compound & symmetry & system & experimental value & functional & remark & result \\
\hline
Lu6CoO12 & R-3 & - & - & OFR2 & - & computed band gap 0.00 eV \\
SnPtGe & F$\bar{4}$3m & - & - & HSE06 & - & computed band gap 0.00 eV \\
magnesium telluride & F$\bar{4}$3m & - & - & PBEsol & - & Poisson's ratio (Hill average) 0.356; longitudinal speed of sound in a polycrystal 3.711 km/s; transverse speed of sound in a polycrystal 1.756 km/s; elastic Debye temperature 182.7 K \\
KAlSiO$_4$ & I$\bar{4}$ & +2.4% biaxial strain in the (110) plane & unstrained KAlSiO4 (P63): volume 14.35 Å³/atom (diffraction) & r²SCAN & - & volume 15.8 Å³/atom \\
Au$_2$ZnCl$_4$ & I$\bar{4}$2m & - & - & PBEsol & - & computed smallest direct gap 0.935 eV \\
Cs$_3$NaSe & Pm$\bar{3}$m & - & - & r²SCAN & - & mean electron effective mass 0.31 m_e \\
lithium indium telluride & P$\bar{3}$m1 & at 2 GPa & - & PBEsol & without LO-TO splitting & highest zone-center phonon frequency 282 cm-1 \\
Mo$_4$V$_2$C$_3$ & P31m & - & - & r²SCAN & - & resistivity from phonons at 300 K (in the basal plane) 15.33 μΩ cm; resistivity from phonons at 300 K (along c) 10.32 μΩ cm; electron-phonon coupling constant λ 0.372; electrons' mean free path at 300 K 7.269 nm \\
Ba$_4$Pd$_4$Te$_3$Se & Imm2 & +1% biaxial strain in the (010) plane & - & r²SCAN & - & computed band gap 0.15 eV \\
ZrMoSe$_2$Te$_2$ & P2/m & - & - & r2SCAN+rVV10 & - & net magnetic moment 0.25 μB/atom \\
Ge$_3$C & P$\bar{3}$m1 & on the lattice of Si3C & - & TM & - & computed band gap 0.00 eV \\
cubic perovskite BaNbO$_3$ & - & - & - & OFR2 & - & density of states within about 0.2 eV of the Fermi level 0.250 states/eV per atom \\